First-principles data

As measured, PbBr2 (Pnma) has a band gap of 4.1 eV (8 K, two-photon excitation spectroscopy). With HSE06, we obtain for cotunnite-type PbBr2 (Pnma) a theoretical Eg^dir of 4.18 eV.

With r2SCAN, we obtain for CaAlSiH (P3m1) a total magnetic moment per atom of 0.00 Bohr magnetons per atom.

With r2SCAN, we obtain for Co2EuP2 (No. 139) (remark: the magnetic order is undecided) a total magnetic moment per atom of 1.63 Bohr magnetons per atom.

With r2SCAN, we obtain for rubidium orthovanadate (No. 11) a total magnetic moment per atom of 0.00 Bohr magnetons per atom.

With r2SCAN+rVV10, we obtain for the (2-1-12) CaCl6CuY surface (No. 149) (remark: perhaps lowered by a distortion) a surface formation energy of 0.24 J m⁻².

Calculations on BAs with 10^18.4 beryllium dopant atoms per cubic centimetre, synthesized at 900 °C with the anion share set to 1 with r2SCAN (remark: an upper limit) yield a common logarithm of the compensating charge per cubic centimetre of 12.

With r2SCAN+rVV10, we obtain for Ba3Al2Ge2 (Immm) a ΔEf of -0.60 eV atom⁻¹.

Calculations on Al4Re5Si6 (No. 79) with r2SCAN yield an atomic volume of 13.3 Å³/atom.

Calculations on a 1.4-micrometre layer of Al2Ga2As3P containing 1 × 10¹⁵ dopant atoms per cubic centimetre with diode avalanche simulation with ionisation coefficients from HSE06-matched PBE bands and PBE phonons yield a VBD of 61.2 V.

Calculations on a neutral O vacancy in CrHg2O5 (No. 12) with r2SCAN yield a ΔM_tot per vacancy of 0.00 μB.

Calculations on the (0001) CuPdPt surface (No. 164) with RPBE yield a RPBE-calculated oxygen adsorption energy ΔE_O* of 1.60 eV, an OH adsorption energy using the revised PBE functional of Hammer, Hansen and Nørskov of 1.08 eV and a DFT-RPBE adsorption energy of atomic oxygen minus that of OH of 0.52 eV.

With r2SCAN, we obtain for RbTl(BF4)2 (R-3m) a ρ_calc of 4.10 g/cm^3, an energy above the convex hull of competing phases of 11 meV atom⁻¹ and an energy of cohesion of 4.89 eV atom⁻¹.

Calculations on H|Si3|F at +1.2% strain with 15×10¹² electrons per cm² with LDA (rigid bands) yield a band gap change due to the Stark effect of -50 meV.

With r2SCAN, we obtain for the (1 1 2) HfPd2Zn surface (No. 139) a ΔE_ads of undissociated CH4 at the r²SCAN level of -0.25 eV.

Calculations on SiHMe2(NHiPr), 150 °C with B3LYP-D3(BJ) energies with OrbMol vibrations in transition-state theory and a hole-coating simulation yield a decimal logarithm of the fractional coverage on the more slowly coated surface of -8.78.

Calculations on MgO: MgO with 1 B, 1 O and 2 H added, and 2 Mg removed, in charge state −1, structure ed25f5 with PBEsol yield an energy relative to the initial configuration of -7.46 eV.